First-principles data

## ε-InSe in P-6m2
PBEsol+D3(BJ) results
theoretical bandgap: 0.4 eV
expt.: band gap = 1.31 eV (4 K, near-band-edge photoluminescence peak)

## ferroelectric orthorhombic ZrO$_2$, +3% biaxial (010) strain at constant perpendicular cell length
GGA-PBEsol results
theoretical bandgap: 3.8 eV
expt.: unstrained ZrO2 (phase not stated): band gap = 5.8 eV (indirect)

## AgLaSbF in P4/nmm, using the LaAgAsF cell parameters
HSE results
theoretical bandgap: 0.0 eV

## Ca3Mo2O7 in I4/mmm, on the lattice of Ca3Mn2O7
GGA-PBEsol results
theoretical bandgap: 0.0 eV

## Ir$_2$RuWO$_8$ in Cmm2, [100] axis strained uniaxially by +1%
LDA results
theoretical bandgap: 0.0 eV

## ZnGa4As4S in R3m
HSE results
theoretical bandgap: 1.5 eV

## Zr5Cu2Al in I4/mmm
SCAN+rVV10 results
theoretical bandgap: 0.0 eV

## GaAgS$_2$ in Amm2, using the AgInS$_2$ cell parameters
HSE results
theoretical bandgap: 0.0 eV
expt.: unstrained GaAgS2 (I-42d): band gap = 2.73 eV

## AuPt in Cmmm
LDA results
theoretical bandgap: 0.0 eV
expt.: Au0.5Pt0.5 (alloy): band gap = 0 eV (metallic, no gap)

## Ga$_2$S$_3$ in I4$_1$md, [001] axis strained uniaxially by -1%
mTASK results
theoretical bandgap: 4.2 eV
expt.: unstrained Ga2S3 (Cc): band gap = 2.8 eV

## AlGeTe3 in P-31m, on the lattice of InGeTe3
GW (G₀W₀@PBEsol) results
theoretical bandgap: 1.2 eV

## C$_7$H$_8$S in P2$_1$, pressurized to 6 GPa
LDA results
theoretical bandgap: 3.1 eV

## In$_4$Te$_2$SeS in R3m, under biaxial strain of +0.75% in the (0001) plane
HSE06+D3 results
theoretical bandgap: 0.9 eV

## MgNi2Al in P63/mmc
SCAN results
theoretical bandgap: 0.0 eV

## HfPd6Al in Amm2
HSE results
theoretical bandgap: 0.0 eV

## In3Bi3Te5Se in Cm
GGA-PBEsol results
theoretical bandgap: 0.0 eV

## TaBa$_2$O$_4$ in I4/mmm, [001] axis strained uniaxially by -0.8%
HSE12s results
theoretical bandgap: 0.0 eV

## Ta$_3$WTe$_8$ in P$\bar{6}$m2
HSE results
theoretical bandgap: 0.0 eV

## ordered Sc$_{4.5}$In$_{1.5}$N in P$\bar{3}$m1
r²SCAN results
theoretical bandgap: 0.0 eV

## ordered Ge$_{0.5}$Si$_{0.5}$O$_2$ in I4$_1$md, under biaxial strain of +3% in the (001) plane
GW (G₀W₀@PBE) results
theoretical bandgap: 5.3 eV

## cubic NiSrO$_3$
PBEsol+DMFT results
theoretical bandgap: 0.0 eV

## Y2AsSb in P4/mmm
r²SCAN+rVV10 results
theoretical bandgap: 0.0 eV

## Rh$_8$RuOs in P2/m, under biaxial strain of -3% in the (100) plane
HSE results
theoretical bandgap: 0.0 eV

## ScLaMgO$_4$ in Aem2
HSE results
theoretical bandgap: 5.0 eV